Simulation summary

In the lab, unstrained SnS2 (P-3m1) shows a smallest direct gap of 2.88 eV (optical measurement). At the PBE0 level, 2H-tin(IV) sulfide (under +3% shear between [11$\bar{2}$0] and [1$\bar{1}$00]) shows a calculated smallest direct gap of 3.162 eV.

At the PBE0 level, TiGeC$_{2}$ in P6$_{3}$mc, no. 186 shows a calculated band gap of 2.70 eV.

At the r2SCAN meta-GGA level, strontium aluminum niobate (Sr$_{2}$AlNbO$_{6}$) in P4/mmm, no. 123 (remark: doubtful: it includes the strain energy of another functional's geometry) shows a formation energy of -3.21 eV/atom.

At the PBE+U level, Rb2TlCr3F12 in R-3m shows a largest spin moment on one atom of 2.900 μB.

At the PBE+D3(BJ) level, MoReS$_{2}$Se$_{2}$ in P$\bar{6}$m2, no. 187 (biaxial ε$_{∥}$ = -1%, (0001) plane) shows a density of states within about 0.2 eV of the Fermi level of 0.339 states/eV per atom, an energy relative to the unstrained cell of 2.051 meV/atom and a mean in-plane stress, positive in tension of -1.958 GPa.

According to PBEsol0, silicon dicarbide (SiC$_{2}$) in P$\bar{3}$m1, no. 164 (biaxial ε$_{∥}$ = -1%, (0001) plane) has a calculated band gap of 1.31 eV.

According to DFT-LDA, fcc Sb in Fm-3m has a density of states within about 0.2 eV of the Fermi level of 0.682 states/eV per atom.

In experiments on ZrC (Fm-3m) at ambient pressure, the density is 6730 kg/m³. According to r2SCAN meta-GGA, zirconium monocarbide (ZrC) in P6$_{3}$/mmc, no. 194 (at p = 10 GPa) has a lattice constant a of 3.323 Å, a lattice constant c of 5.238 Å, a density of 6.846 g/cm³ and a mean distance to the nearest neighbour of 2.323 Å.

At the HSEsol level, GeBi$_{3}$SbSe$_{7}$ in P3m1, no. 156 (remark: doubtful: the step to a band edge, which was taken from another method's bands, may not hold here) shows a calculated smallest direct gap of 0.432 eV.

According to PBE+D3(BJ), Zr$_{2}$TiMoSe$_{8}$ in P2/m, no. 10 (-4.5% [010] uniaxial strain) has a longest distance from Se to its first shell of neighbours of 2.674 Å and a mean transverse strain of 0.960 %.

According to DFT (PBE), Zr$_{3}$Ta$_{3}$C$_{4}$ in P3m1, no. 156 (remark: doubtful) has a density of states within about 0.2 eV of the Fermi level of 0.618 states/eV per atom.

At the DFT (PBE) level, CrB-type HfAl in Cmcm, no. 63 (at p = 10 GPa) shows a volume of 17.7 Å³/atom.

According to r2SCAN meta-GGA, ordered Sn$_{0.25}$Si$_{0.25}$Ge$_{0.5}$ in Pm, no. 6 (biaxial ε$_{∥}$ = -0.75%, (100) plane) has a longest distance from Sn to its first shell of neighbours of 2.632 Å and a strain normal to the (100) plane of 0.410 %.

At the r2SCAN meta-GGA level, orthorhombic Al4GaInAs6 in #21 shows a calculated band gap of 1.72 eV.

According to DFT (PBE), FeAs$_{2}$P$_{2}$ in C2/c, no. 15 has a volume of 16.7 Å³/atom.

At the EAM (force field) level, FeCo2Ni4Au in Pmm2 (+2% biaxial strain in the (100) plane, other dimensions held) shows an energy relative to the unstrained cell of 9.026 meV/atom and a mean in-plane stress, positive in tension of 5.777 GPa.